We ran PBEsol on the Ti2Ni3Cu (11-20) surface (space group P-3m1) (8.3 Å thick film) and found that its calculated band gap is 0.0 eV.
When the TiPtNiZn (100) surface (space group I-4m2) (7.6 Å thick film) is calculated with LDA, the mean density of states in a window of roughly ±0.2 eV centred on E_F is 0.795 states/eV per atom.
When the Zr4AuGa (101) surface (space group P4/mcc) (8.4 Å thick film) is calculated with PBEsol, the specific surface energy is 1.7 J/m2.
We ran LDA on ordered In0.1Ga0.1Al0.8N (space group P4/m) and found that its excess enthalpy over a mechanical mixture of I4/m GaAl4N5 and I4/m InAl4N5 is 10.98 meV per atom.
When the TiSnS4 (110) surface (space group Imma) (10.0 Å thick film) is calculated with revTPSS (remark: doubtful: it includes the strain energy of another functional's geometry), the specific surface energy is 0.3 J/m2.
We ran r2SCAN+D4 on the ordered Cd0.2Hg0.8Se0.8Te0.2 (100) surface (space group I-4m2) (8.8 Å thick film) and found that its E_vac − E_VBM is 5.4 eV.
We ran r²SCAN on the N_S defect (site 2 of 3) in Pb3SnS4 (space group Pmn21) (substituted fraction x = 1/16) and found that its lattice constant a is 11.77 Å, its b lattice parameter is 5.959 Å, its c-axis lattice parameter is 5.973 Å, its average distance from the impurity site to the 6 nearest atoms is 2.757 Å and its relative change in volume per atom is -1.980 %.
We ran BEEF-vdW on SnWS3Se (space group C2/m) and found that its volume per atom is 25 A^3/atom.
When the Cd_Cu defect in η-carbide-type Ti4Cu2O (substituted fraction x = 1/8) is calculated with SevenNet-l3i5 (machine-learned potential), the energy of substitution is 1.1 eV.
When the neutral O_i defect in Ti4ZnN2 (space group Cmcm) (42-atom supercell, referenced to the pure elements) is calculated with r2SCAN+D3(BJ), the defect formation energy is -3.1 eV.
When the Sn_Ga defect in gallium vanadate (space group Cmcm) (substituted fraction x = 1/6) is calculated with BEEF-vdW (remark: doubtful: it includes the strain energy of another functional's geometry), the energy of substitution is 1.5 eV.
We ran PBEsol on Ti3Mn5In (space group Imm2) and found that its mean density of states in a window of roughly ±0.4 eV centred on E_F is 0.962 states/eV per atom.
When the neutral Br_i defect in CsSnFBr2 (space group P-1) (30-atom supercell, referenced to the pure elements) is calculated with r²SCAN, the defect formation energy is 0.8 eV.
When the (010) surface of BaAg5Ga2 (space group Immm) (7.5 Å film) is calculated with r²SCAN, the calculated band gap is 0.0 eV.
When the Rb2CuVS4 (010) surface (space group Fddd) (13.2 Å thick film) is calculated with PBEsol, the E_vac − E_VBM is 4.3 eV.
We ran HSE06 on a (001) film of Ba2CoN2 (about 13 Å thick (on the ordered crystal's own axes), with P for the outermost N) and found that its net magnetization is 0.6 μ_B/atom.
When the Ta2Co6B (111) surface (space group Fm-3m) (8.5 Å thick film) is calculated with PBEsol, the mean nearest-neighbour distance is 2.038 Å, the distance between the top and bottom atomic planes of the slab is 6.354 Å and the shortest interatomic distance is 1.890 Å.
We ran r²SCAN on the Co_Si defect in chalcopyrite magnesium silicon arsenide (space group I-42d) (substituted fraction x = 1/10) and found that its net spin magnetisation per cell is 3 μ_B and its maximum local spin moment is 2.070 μ_B.
When LaNiCu2 (space group P-1) is calculated with MACE-MPA-0 (machine-learned potential) (remark: doubtful: it relaxed to a cell whose proportions differ from the given one's by over 8%), the bulk modulus B_0 is 73 GPa.
When La2Ir3CuP4 (space group C222) is calculated with PBEsol (remark: doubtful: it relaxed to a cell whose proportions differ from the given one's by over 8%), the mean density of states in a window of roughly ±0.4 eV centred on E_F is 0.428 states/eV per atom.
We ran LDA on the (001) surface of LaIrGe (space group P213) (12.9 Å film) (remark: doubtful: it includes the strain energy of another functional's geometry) and found that its specific surface energy is 1.4 J/m2.
When the neutral v_N defect (site 4 of 8) in Y3Sc2In3N8 (space group Cm) (32-atom supercell, referenced to the pure elements) is calculated with MACE-MPA-0 (machine-learned potential), the defect formation energy is 2.0 eV.
We ran PBEsol on TiMnCu4Ga2 (space group P4/mmm) and found that its net magnetization is 0.5 μ_B/atom.
When Mo3Cr4 (space group I4/mmm) is calculated with PET-OMat-S (machine-learned potential), the bulk modulus B_0 is 230 GPa.
When the BaRuP (100) surface (space group P4/nmm) (8.1 Å thick film) is calculated with LDA, the mean density of states in a window of roughly ±0.2 eV centred on E_F is 0.779 states/eV per atom.
When the Ca5MgS6 (010) surface (space group C2/m) (5.9 Å thick film) is calculated with LDA, the electron affinity χ is 2.8 eV.
When orthorhombic AGS is calculated with HSE06, the calculated band gap is 2.4 eV. When AgGaS2 (Pna21) is measured, the band gap is 2.7 eV (nanostructure, 295 K, optical absorption).
When the Mg2ZnSi (010) surface (space group Amm2) (11.7 Å thick film) is calculated with HSE06, the calculated band gap is 0.0 eV.
When a neutral N vacancy in CaLa2SbN (space group P4/mmm) (40-atom cell) is calculated with rev-vdW-DF2, the mean density of states in a window of roughly ±0.4 eV centred on E_F is 0.709 states/eV per atom.
We ran N12 on a neutral In vacancy (site 2 of 2) in RbScIn2Cl6 (space group R3) (30-atom cell, from the pure elements) (remark: doubtful: it includes the strain energy of another functional's geometry) and found that its defect formation energy is 0.7 eV.
When La2GaAl5 (space group Amm2) is calculated with HSE06 (remark: doubtful: it includes the strain energy of another functional's geometry), the formation energy per atom is -0.6 eV/atom.
When the Pt_Co defect (site 2 of 2) in FeCo2NiSe6 (space group R3) (substituted fraction x = 1/6) is calculated with LDA, the mean density of states in a window of roughly ±0.4 eV centred on E_F is 0.753 states/eV per atom.